tetragonal La₂CuS₄ [I4/mmm] by SevenNet-0 (machine-learned potential) -> V/N 21.9 Å³/atom; vs lab value: La2CuS4 (P21/c): volume = 21.90 Å³/atom (diffraction)
monoclinic ordered TiGe₀.₅Si₁.₅ [P2/c], +3% isotropic strain within the (001) plane by PET-OMAD-S (machine-learned potential) -> V/N 14.9 Å³/atom
SnSi5C6 [C2] by PET-OMat-S (machine-learned potential) -> V/N 11.3 Å³/atom
CoNi3Si4 [R3], +2% uniaxial strain along [0001] by PET-MAD-S 1.6 (machine-learned potential) -> V/N 11.0 Å³/atom
HfZrMo4N6 [R3] by DFT-PBE -> V/N 10.7 Å³/atom
tetragonal EuPdRuAs₂ [P4/nmm] by MACE-MPA-0 (machine-learned potential) -> V/N 19.3 Å³/atom
spinel magnesium indate by vdW-DF-cx -> V/N 13.3 Å³/atom
monoclinic TaVO₅ [Pm] by MACE-MPA-0 (machine-learned potential) -> V/N 13.2 Å³/atom; vs lab value: TaVO5 (Pnma): volume = 16.19 Å³/atom (diffraction)